Compound & Symmetry & Case & expt. & Method & Remark & Result \\
\hline
ordered ZnSe$_{0.5}$Te$_{0.5}$ & P$\bar{4}$m2 & +1.5% strain applied along the [001] axis & - & DFT-r2SCAN & - & strain averaged over the two transverse directions -0.549 % \\
ZrTi2ZnIn2 & I4/mmm & - & - & DFT-HSE06 & - & mean atomic volume 19 Å^3/atom \\
TaW2Nb & F-43m & - & - & DFT-PBEsol & - & mean atomic volume 16 Å^3/atom \\
Ca$_{3}$Ga$_{2}$As$_{4}$ & C2/c & - & - & DFT-r2SCAN & - & calculated energy band gap 1.0 eV \\
PbHfSe$_{3}$ & P$\bar{1}$ & - & - & DFT-HSE06 & - & mean atomic volume 29 Å^3/atom \\
CsKCdO2 & C2/m & - & - & DFT-r2SCAN & doubtful & average electronic part of the relative permittivity 3.589; isotropically averaged refractive index n(λ → ∞) 1.895 \\
ordered PbS$_{0.4}$Se$_{0.6}$ & R3m & - & - & DFT-PBEsol & without LO-TO splitting & highest phonon wavenumber at q = 0 (without LO–TO splitting) 238 1/cm \\
CsMgAgO$_{2}$ & Cmme & - & - & optPBE-vdW & - & mean atomic volume 20 Å^3/atom \\
ordered Mg$_{0.75}$Zn$_{0.25}$O & Pmmm & -3% strain applied along the [010] axis & - & DFT (LDA) & - & calculated minimum direct energy gap 3.911 eV \\
post-perovskite CaRuO$_{3}$ & - & - & CaRuO3 (Pnma): band gap 0 eV (a metal, no gap) & HSE03 & doubtful: a missing or small moment may come from starting with too little spin, or none & calculated energy band gap 0.0 eV \\
RuCuTi2 & Fm-3m & - & - & DFT (LDA) & - & average DOS within approximately ±0.2 eV of the Fermi level 0.792 states/eV per atom; mean magnitude of the group velocity on the Fermi surface 3.261 10⁵ m/s; G$_{VRH}$ 41.02 GPa; VRH Young's modulus 115.2 GPa; elastic stiffness c11 219.5 GPa; elastic stiffness c12 191.7 GPa \\
LaSiAl & P6$_{3}$/mmc & - & - & DFT-r2SCAN & - & calculated energy band gap 0.0 eV \\
TiSn$_{2}$S$_{3}$Se$_{3}$ & R3 & - & - & MACE-MPA-0+D3(BJ) (machine-learned potential) & - & bulk elastic modulus 29 GPa \\
LaPdCuZn & R3m & (11$\bar{2}$0)-plane biaxial strain: -2.4% & - & DFT-HSE06 & without LO-TO splitting & highest phonon wavenumber at q = 0 (without LO–TO splitting) 200 1/cm \\
Nb$_{2}$CrCu & Fm$\bar{3}$m & - & - & DFT (LDA) & doubtful & mean magnitude of the group velocity on the Fermi surface 3.485 10⁵ m/s \\
ordered WSi$_{0.5}$Ge$_{0.5}$ & Pmmm & at the lattice parameters of Ti$_{2}$SiGe & - & TPSS & - & average DOS within approximately ±0.2 eV of the Fermi level 0.779 states/eV per atom; mean magnitude of the group velocity on the Fermi surface 5.180 10⁵ m/s \\
cubic Ce-Ag-Ga compound CeAg2Ga & Fm-3m, #225 & - & - & DFT-r2SCAN & - & net magnetic moment μ 0.3 μB per atom \\
TaVPt$_{6}$ & Cmmm & (001)-plane biaxial strain: +0.8% & - & PET-OMat-S (machine-learned potential) & without LO-TO splitting & highest phonon wavenumber at q = 0 (without LO–TO splitting) 177 1/cm \\
Sc$_{2}$O$_{2}$S & P$\bar{3}$m1 & -3% strain applied along the [0001] axis & - & LAK & - & total energy per atom referenced to zero strain 7.892 meV/atom; uniaxial stress (tension positive) -6.241 GPa \\
CdZn3STe3 & R3m & - & - & r2SCAN+D3(BJ)-ATM & - & E$_{f}$ -0.6 eV per atom \\
L12 Fe$_{3}$Pt & Pm$\bar{3}$m & under biaxial strain of +2.4% in the (110) plane, other dimensions fixed & unstrained Fe3Pt (Pm-3m): ordered moment 2.7 μB (for Fe) & DFT-PBEsol & - & average DOS within approximately ±0.2 eV of the Fermi level 1.142 states/eV per atom; mean magnitude of the group velocity on the Fermi surface 3.033 10⁵ m/s; degree of spin polarisation around E$_{F}$ -55.42 %; largest atomic spin magnetic moment 2.754 μ_B; total energy per atom referenced to zero strain 17.09 meV/atom; direction-averaged in-plane stress σ$_{ip}$ (positive for tension) 8.809 GPa \\
Ca$_{2}$RuIrGaSi & Pmm2 & - & - & r2SCAN+rVV10 & doubtful: it includes the strain energy of another functional's geometry & mixing enthalpy with respect to P4mm Ca$_{2}$Ir$_{2}$GaSi and P4mm Ca$_{2}$Ru$_{2}$GaSi -26.54 meV/atom \\
BiSbO$_{4}$ & Cm & - & BiSbO4 (C2/c): volume 12.86 Å³/atom (293 K, diffraction) & DFT-PBEsol & - & mean atomic volume 15 Å^3/atom \\
ordered Ba$_{0.5}$Sr$_{0.5}$As & P$\bar{6}$m2 & - & - & PET-OMAD-S (machine-learned potential) & without LO-TO splitting & highest phonon wavenumber at q = 0 (without LO–TO splitting) 196 1/cm \\